{"compound": "Ge₄SSe₂Te", "space_group": "No. 6", "system": "under biaxial strain of -0.5% in the (001) plane", "method": "rev-vdW-DF2", "a [Å]": 4.428, "cell parameter along the b axis [Å]": 3.900, "cell parameter along the c axis [Å]": 11.09, "mass density [g/cm^3]": 5.272, "nearest-neighbor distance averaged over all atoms [Å]": 2.559, "shortest Ge nearest-neighbour distance [Å]": 2.412}
{"compound": "KLaO₄Ti", "space_group": "No. 129", "system": "under biaxial strain of +1% in the (001) plane", "method": "PBEsol", "a [Å]": 3.857, "cell parameter along the c axis [Å]": 13.27, "mass density [g/cm^3]": 4.878, "nearest-neighbor distance averaged over all atoms [Å]": 2.113, "shortest K nearest-neighbour distance [Å]": 2.738, "first-shell K bond distance (max.) [Å]": 2.748, "experiment": "unstrained KLaO4Ti (P4/nmm): a = 3.842, c = 13.47 Å (298 K, X-ray powder diffraction)"}
{"compound": "EuRuSi", "space_group": "No. 62", "method": "PBE+U", "a [Å]": 7.537, "cell parameter along the b axis [Å]": 4.429, "cell parameter along the c axis [Å]": 6.897}
{"compound": "Ge₅Si₉", "space_group": "No. 44", "method": "PBEsol", "a [Å]": 3.902, "cell parameter along the b axis [Å]": 3.903, "cell parameter along the c axis [Å]": 38.50, "mass density [g/cm^3]": 3.489, "nearest-neighbor distance averaged over all atoms [Å]": 2.380, "shortest Ge nearest-neighbour distance [Å]": 2.394}
{"compound": "GaInO₃", "space_group": "No. 140", "system": "at a pressure of 3 GPa", "method": "PBE", "a [Å]": 5.484, "cell parameter along the c axis [Å]": 7.342, "mass density [g/cm^3]": 6.996, "nearest-neighbor distance averaged over all atoms [Å]": 2.001, "shortest O nearest-neighbour distance [Å]": 1.836, "first-shell O bond distance (max.) [Å]": 2.240}
{"compound": "Co₃O₆Te", "space_group": "No. 2", "method": "PBE+U", "a [Å]": 6.124, "cell parameter along the b axis [Å]": 6.129, "cell parameter along the c axis [Å]": 6.150}
{"compound": "ordered Si₀.₅Ge₀.₃Sn₀.₂", "space_group": "No. 160", "system": "under biaxial strain of +0.75% in the (0001) plane", "method": "PBE", "a [Å]": 4.111, "cell parameter along the c axis [Å]": 50.22, "mass density [g/cm^3]": 4.037, "nearest-neighbor distance averaged over all atoms [Å]": 2.466, "shortest Sn nearest-neighbour distance [Å]": 2.590, "first-shell Sn bond distance (max.) [Å]": 2.626}
{"compound": "KAs", "space_group": "P212121", "system": "at 3 GPa", "method": "PBEsol", "a [Å]": 6.213, "cell parameter along the b axis [Å]": 6.292, "cell parameter along the c axis [Å]": 11.07, "mass density [g/cm^3]": 3.501, "nearest-neighbor distance averaged over all atoms [Å]": 2.788, "mean radius of the first coordination shell around the potassium site [Å]": 3.267, "experiment": "KAs (P212121): a = 6.425, b = 6.681, c = 11.602 Å (293 K, diffraction, on the paper's own axes)"}
{"compound": "Co₄Ga₁₁Zn", "space_group": "No. 10", "method": "PBE", "a [Å]": 6.262, "cell parameter along the b axis [Å]": 6.413, "cell parameter along the c axis [Å]": 6.317, "conventional-cell β [°]": 90.10}
{"compound": "Ge₆PbSi", "space_group": "No. 38", "system": "under uniaxial strain of -0.8% in the [010] direction", "method": "PBE", "a [Å]": 4.152, "cell parameter along the b axis [Å]": 8.265, "cell parameter along the c axis [Å]": 11.87, "mass density [g/cm^3]": 5.470, "nearest-neighbor distance averaged over all atoms [Å]": 2.519, "shortest Si nearest-neighbour distance [Å]": 2.518}
{"compound": "Na2Au", "space_group": "I4/mcm", "method": "LDA", "a [Å]": 7.111, "cell parameter along the c axis [Å]": 5.484, "mass density [g/cm^3]": 5.819, "nearest-neighbor distance averaged over all atoms [Å]": 2.893, "experiment": "a = 7.417, c = 5.522 Å (CuAl2 type)"}
{"compound": "Nb₂P₃Ta", "space_group": "No. 8", "system": "Cm chemical order, 25% hetero-pairs", "method": "PBEsol", "a [Å]": 11.77, "cell parameter along the b axis [Å]": 3.317, "cell parameter along the c axis [Å]": 9.952, "mass density [g/cm^3]": 8.193, "nearest-neighbor distance averaged over all atoms [Å]": 2.515, "conventional-cell β [°]": 106.4}